PtS2 (P-3m1) was studied in optB88-vdW (remark: doubtful: it relaxed to a cell whose proportions differ from the given one's by over 8%), where its formation energy equals -0.58 eV per atom. As measured, it has a formation enthalpy of -110 kJ/mol, or -0.381 eV per atom (at 298 K). Within PBE+D3(BJ), a sheet of 3R-MoS2 (R3m) (4 layers) (remark: doubtful) is found to have an ionization potential of 5.32 eV. As measured, MoS2 (2H monolayer, P63/mmc) has an ionisation energy of 6.02 eV (monolayer, UPS). The (001) surface of HfSe2 (P21/c) (16.2 Å film) was studied in DFT (LDA) (remark: doubtful: it includes the strain energy of another functional's geometry), where its surface energy equals 0.82 J/m². The (11-20) surface plane of ordered In0.5Ga0.5Sb (P3m1) (6.7 Å thin film) was studied in PBE+D3(BJ), where its theoretical smallest direct gap equals 0.975 eV. In the lab, bulk In0.5Ga0.5Sb (alloy, F-43m) shows a band gap of 0.43 eV. The (110) surface plane of CsCl-type ScRh (13.5 Å thin film) was studied in DFT (r2SCAN) (remark: doubtful), where its surface energy equals 1.72 J/m². A neutral In vacancy defect (Vac(In)) in a sheet of BiInSe3 (35-atom host supercell) was studied in DFT-PBE (remark: doubtful), where its work function equals 5.73 eV. Within PBE0@PBE, the (110) surface of zinc-blende AlAs (F-43m) (8.1 Å film) is found to have an ionization potential of 6.14 eV. Experimentally, AlAs (F-43m) has an ionisation energy of 6 eV. Within DFT-PBE, Y4P2Se3 (P-43m) is found to have a Poisson's ratio (Hill average) of 0.424, a longitudinal speed of sound in a polycrystal of 3.644 km/s, a transverse speed of sound in a polycrystal of 1.322 km/s and an elastic Debye temperature of 140.6 K. Li3InGa (R3m) was studied in SCAN, where its theoretical band gap equals 0.00 eV. A sheet of hexagonal graphite (C) (4 monolayers) was studied in r2SCAN+rVV10, where its lowest optical phonon at the zone centre (negative if imaginary) equals 18.30 cm⁻¹. Fe substituting for Mg in MgZnSe2 (P-4m2) (25% Fe) was studied in RPBE, where its net spin moment of the cell equals 4 μB and its largest spin moment on one atom equals 3.217 μB. Within DFT (r2SCAN), the (100) surface plane of TiPtSi2 (Pmn2_1) (4.0 Å thin film) is found to have a work function of 4.65 eV. Within MACE-MPA-0 (machine-learned potential), the (11-20) surface of TlBiSe2 (R-3m) (6.5 Å film) is found to have a surface energy of 0.40 J/m². Within GFN1-xTB (tight binding), B on the Si site (B(Si)) (site 3 of 5) in ordered Ge0.375Si0.625 (Cm) (1/20 substitution) is found to have a theoretical gap between filled and empty levels of 0.000 eV. Li2H4O2BrCl (P21/m) was studied in DFT-PBEsol, where its density equals 2.387 g/cm³, its mean distance to the nearest neighbour equals 1.442 Å, its lattice constant a equals 5.455 Å, its lattice constant b equals 7.622 Å, its lattice constant c equals 5.530 Å and its β of the conventional cell equals 90.75 °. A neutral Au-on-Cu antisite in L10 AuCu (P4/mmm) (32-atom cell) was studied in DFT-PBE, where its density of states within about 0.4 eV of the Fermi level equals 0.299 states/eV per atom. The (100) surface plane of δ-ZnCl2 (12.8 Å thin film) was studied in PBE0@PBE, where its theoretical smallest direct gap equals 5.517 eV. Within r2SCAN+rVV10, a neutral Na vacancy (site 4 of 7) in Na7Al3O8 (P-1) (36-atom cell) is found to have a net spin moment of the cell of 1 μB and a largest spin moment on one atom of 0.232 μB. beta-Si3N4 (P63/m) was studied in hybrid DFT (HSE06), where its theoretical band gap equals 5.67 eV. As measured, Si3N4 (amorphous) has a band gap of 5.0 eV (approximate value). FeVSi2 (P21) was studied in DFT-PBE (remark: doubtful: it includes the strain energy of another functional's geometry), where its formation energy equals -0.40 eV per atom. Within DFT-PBEsol, CdMg3SeTe3 (Pmm2) is found to have a shear modulus (Hill average) of 12.67 GPa, a Young's modulus (Hill average) of 34.38 GPa, a Poisson's ratio (Hill average) of 0.356, a longitudinal speed of sound in a polycrystal of 3.668 km/s, a transverse speed of sound in a polycrystal of 1.732 km/s and an elastic Debye temperature of 183.2 K. The (110) surface plane of Na2Se3 (Cmc2_1) (5.8 Å thin film) was studied in DFT-PBEsol, where its ionization potential equals 4.60 eV. A neutral Ru vacancy defect (Vac(Ru)) in SrRuO3 (Cmcm) (30-atom host supercell) was studied in DFT-PBE, where its density of states within about 0.4 eV of the Fermi level equals 0.745 states/eV per atom. ordered InAs0.4Sb0.6 (R3m) was studied in PET-OMat-S (machine-learned potential), where its volume equals 33.7 Å³ per atom. Within DFT-PBEsol, Sn substituting for As (next to 1 Al and 3 Ga) in Ga2AlAs3 (Imm2) (under +0.75% of biaxial strain in the (001) plane, 1 in 15) is found to have a theoretical widest gap near the Fermi level of 0.596 eV and a theoretical gap between filled and empty levels of 0.000 eV. Within DFT (r2SCAN), a sheet of α-TiBr3 (2 monolayers) (remark: doubtful: the run may have ended in a false, metastable or unconverged electronic or spin state) is found to have a density of states within about 0.2 eV of the Fermi level of 0.743 states/eV per atom and a spin polarisation near the Fermi level of 100 %. The (11-20) surface of PbMgSe2 (R-3m) (8.1 Å film) was studied in WC (remark: doubtful: it includes the strain energy of another functional's geometry), where its surface energy equals 0.59 J/m². Within PET-MAD-S 1.6 (machine-learned potential), the (110) surface plane of rock-salt PbSe (4.4 Å thin film) is found to have a surface energy of 0.22 J/m². The (11-20) surface plane of O3-LiCoO2 (7.0 Å thin film) was studied in LAK (remark: doubtful: it includes the strain energy of another functional's geometry), where its surface energy equals 2.68 J/m². Within DFT (LDA), a sheet of W2SSe2Te (Cm) (1L nanosheet) is found to have a hole mass (harmonic mean over directions) of 0.496 m_e. The (110) surface plane of AgCuO4 (Imma) (8.1 Å thin film) was studied in PBE+D3(BJ), where its density of states within about 0.2 eV of the Fermi level equals 0.892 states/eV per atom. Within RPBE, FeNiTlTeS (C222_1) (remark: not the ground state) is found to have a density of states within about 0.4 eV of the Fermi level of 0.727 states/eV per atom, a spin polarisation near the Fermi level of 4.16 % and a largest spin moment on one atom of 1.804 μB.